First-principles data

When CdHgSSe [Pmm2] is calculated with RPBE, the volume per atom is 29.6 A^3/atom.

We ran r2SCAN on 10H-SiC [P3m1] (uniaxially strained by +3.6% along [1-100]) and found that its calculated energy gap is 2.12 eV. Experiment gives unstrained SiC (hexagonal, P63mc) a band gap of 2.86 eV (single crystal, 300 K, indirect, optical absorption).

We ran PBEsol on AlN ((0001) biaxial strain, ε = -0.75%) and found that its total (electronic + ionic) dielectric constant is 8.5. Experimentally, unstrained AlN (wurtzite, P63mc) has a static permittivity of 8.5 (approximate).

When Ba2PdO3 [Immm] ((001) biaxial strain, ε = +3%) is calculated with PBEsol, the volume per atom is 18.0 A^3/atom. As measured, unstrained Ba2PdO3 (Immm) has a volume of 17.39 Å³/atom (diffraction).